Crystal & Space group & Case & expt. & Functional & Result \\
\hline
trigonal RuIr$_{2}$Si$_{2}$ & P-3m1 & - & - & r²SCAN & lattice constant a 3.973 Å; lattice constant c 5.115 Å; density 12.86 g/cm³; mean distance to the nearest neighbour 2.412 Å \\
monoclinic C$_{2}$HgN$_{2}$S$_{2}$ & C2/m & at p = 1 GPa & C2HgN2S2 (C2/m): a = 10.878, b = 4.042, c = 6.435 Å (single crystal, single-crystal diffraction, on the paper's own axes); C2HgN2S2 (C2/m) at ambient pressure: density = 3.71 g/cm³ & HSE06+D3 & lattice constant a 10.79 Å; lattice constant b 3.939 Å; lattice constant c 6.323 Å; density 3.922 g/cm³; mean distance to the nearest neighbour 1.481 Å; shortest distance from Hg to its first shell of neighbours 2.419 Å \\
tetragonal BaMgIn$_{3}$ & I-4m2 & - & - & r²SCAN & lattice constant a 4.838 Å; lattice constant c 12.61 Å; density 5.695 g/cm³; mean distance to the nearest neighbour 3.078 Å \\
rhombohedral CaZnPH & R-3m & - & - & PBEsol & lattice constant a 3.975 Å; lattice constant c 28.17 Å; density 3.552 g/cm³; mean distance to the nearest neighbour 2.112 Å \\
monoclinic AgAlSe$_{2}$O$_{8}$ & C2/m & - & - & HSE06 & lattice constant a 8.235 Å; lattice constant b 5.300 Å; lattice constant c 7.606 Å; density 4.211 g/cm³; mean distance to the nearest neighbour 1.709 Å; β of the conventional cell 88.33 ° \\
monoclinic SnGe$_{3}$O$_{8}$ & P2/m & - & - & r²SCAN & lattice constant a 4.484 Å; lattice constant b 2.958 Å; lattice constant c 9.024 Å; density 6.445 g/cm³; mean distance to the nearest neighbour 1.903 Å; β of the conventional cell 90.34 ° \\
hexagonal Mg$_{2}$CaBN$_{3}$ & P6$_{3}$/mmc & (0001) in-plane biaxial strain of -1% & - & r²SCAN & lattice constant a 3.803 Å; lattice constant c 15.75 Å; density 2.383 g/cm³; mean distance to the nearest neighbour 1.758 Å; shortest distance from Mg to its first shell of neighbours 2.026 Å; longest distance from Mg to its first shell of neighbours 2.267 Å \\
orthorhombic Sr$_{3}$Fe$_{2}$O$_{5}$ & Immm & at p = 4 GPa & Sr3Fe2O5 (Immm): a = 3.517, b = 3.954, c = 20.917 Å (synchrotron powder X-ray diffraction, on the paper's own axes) & r²SCAN & lattice constant a 3.478 Å; lattice constant b 3.885 Å; lattice constant c 20.42 Å; density 5.473 g/cm³; mean distance to the nearest neighbour 2.122 Å; shortest distance from Fe to its first shell of neighbours 1.942 Å \\